Computed values

Zr8MnRu3O2 (space group R-3m), (10-11) surface
functional: DFT (r2SCAN)
surface energy σ: 1.92 J/m2

Rb3K4Mg8Ga8(NO)F48·H2O (space group P1)
functional: hybrid DFT (HSE06)
calculated VBM–CBM gap: 3.27 eV

Mg₃MoN₄ (space group P1, triclinic)
functional: DFT (r2SCAN)
bulk modulus B: 157 GPa

AgGeSiTe₄ (space group P2/c, monoclinic), spin polarization neglected
functional: r²SCAN+rVV10
ΔE_f: -0.06 eV per atom

ReSi₁₈N₃₀H₁₁ (space group P1, triclinic), start: r²SCAN
functional: GW (G0W0@r²SCAN)
calculated VBM–CBM gap: 2.45 eV

CdTh3Pa2Te4 (space group P4/mmm)
functional: r²SCAN+rVV10
ΔE_f: -0.81 eV per atom

VMn₂C₂ (space group Cmcm, orthorhombic)
functional: DFT (r2SCAN)
ΔE_f: -0.15 eV per atom

CrTe2 (space group Pa-3)
functional: DFT (r2SCAN)
maximum atomic magnetic moment μ_max: 3.41 μB
magnetic polarization J: 0.00 T
absolute spin polarisation at the Fermi level: 0.00 %
E(lowest non-FM order) − E(FM): -28 meV per magnetic atom
observed: CrTe2 (P-3m1): saturation moment per atom 0.7 μB (magnetisation)